Calculated properties

We ran r²SCAN+U on monoclinic Ba2VF8 in C2/m and found that its atomic volume is 15.4 Å3/atom.
We ran r²SCAN+rVV10 on monoclinic K3LiNp2Se6 in C2/m and found that its atomic volume is 28.6 Å3/atom.
When cubic Zr2AgGa in Fm-3m is calculated with r²SCAN, the atomic volume is 19.4 Å3/atom.
We ran r²SCAN on tetragonal Ti2Pd2Cu2GaAl in P-4m2 and found that its atomic volume is 14.2 Å3/atom.
We ran r²SCAN+rVV10 on orthorhombic K3AgTe4 in Immm and found that its atomic volume is 38.5 Å3/atom.
We ran r²SCAN+rVV10 on lizardite Mg3Si2O5(OH)4 in P63cm and found that its atomic volume is 9.8 Å3/atom. Experiment gives it a volume of 9.90 Å³/atom (293 K, diffraction).
We ran r²SCAN on Li3PtIn3O8 in R-3m and found that its atomic volume is 11.4 Å3/atom.
When monoclinic CsAgBaCl4 in P21/m is calculated with r²SCAN+rVV10, the atomic volume is 31.4 Å3/atom.
We ran r²SCAN+rVV10 on monoclinic K5AgI6 in C2/m and found that its atomic volume is 39.9 Å3/atom.
When orthorhombic Hf2Ni2Sn in Cmmm is calculated with r²SCAN, the atomic volume is 17.2 Å3/atom.
When Sc2Rh4GeSi in Amm2 is calculated with r²SCAN, the atomic volume is 15.2 Å3/atom.
When Ba2ZnGeO in P21/m is calculated with r²SCAN+rVV10, the atomic volume is 25.8 Å3/atom.
We ran r²SCAN on tetragonal Mg3In2Sn in P4/mmm and found that its atomic volume is 22.9 Å3/atom.
We ran r²SCAN+rVV10 on As3SI7 in Cm and found that its atomic volume is 35.0 Å3/atom.
When tetragonal NpBe2Si2 in P4/nmm is calculated with r²SCAN, the atomic volume is 14.3 Å3/atom.
We ran r²SCAN on monoclinic MgAg2Ga8 in C2/m and found that its atomic volume is 19.5 Å3/atom.
We ran r²SCAN on monoclinic Y5Co in C2/m and found that its atomic volume is 28.9 Å3/atom.
We ran r²SCAN+rVV10 on orthorhombic Re2O5(SO4)2 in Pbcm and found that its atomic volume is 12.5 Å3/atom. In experiments on it, the volume is 12.70 Å³/atom (153 K, diffraction).
When monoclinic Cr3O8 in C2/m is calculated with r²SCAN+U+rVV10, the atomic volume is 12.4 Å3/atom.
When tetragonal FeNi12Sb3 in P4/mmm is calculated with r²SCAN, the atomic volume is 12.2 Å3/atom.
When tetragonal Ra2SrSc2O6 in I4/mmm is calculated with r²SCAN, the atomic volume is 16.6 Å3/atom.
When SrAuZn2Ge in I4mm is calculated with r²SCAN, the atomic volume is 20.5 Å3/atom.
When MnSc2PuO8 in Cmmm is calculated with r²SCAN, the atomic volume is 11.8 Å3/atom.
We ran r²SCAN+rVV10 on monoclinic K3InCl6 in P21/c and found that its atomic volume is 27.6 Å3/atom. In the lab, it shows a volume of 27.65 Å³/atom (295 K, diffraction).
When Zr3Al3C in Fd-3m is calculated with r²SCAN, the atomic volume is 17.0 Å3/atom.
We ran r²SCAN on orthorhombic LaAu4Al in Cmmm and found that its atomic volume is 20.4 Å3/atom.
When orthorhombic potassium tetrachloroplumbate(II) (K2PbCl4) in Pbam is calculated with r²SCAN+rVV10, the atomic volume is 30.5 Å3/atom.
We ran r²SCAN on B19 TiAu martensite and found that its atomic volume is 16.9 Å3/atom. In the lab, TiAu (Pm-3m) shows a volume of 17.23 Å³/atom (diffraction).
We ran r²SCAN on tetragonal Ba2InGa4Al3 in P-4m2 and found that its atomic volume is 23.5 Å3/atom.
When tetragonal BaNi2Al2 in P4/nmm is calculated with r²SCAN, the atomic volume is 20.3 Å3/atom.
We ran r²SCAN on orthorhombic BaSrSn3 in Cmcm and found that its atomic volume is 36.1 Å3/atom.
We ran r²SCAN on orthorhombic Ca2RhIrGa in Imm2 and found that its atomic volume is 20.3 Å3/atom.